How well do first-principles methods describe Y5Ge4 (Pnma)?

Volume: calculated: DFT-PBEsol 23.33 Å³/atom; revTPSS 23.67 Å³/atom | expt.: 24.04 Å³/atom (298 K, diffraction)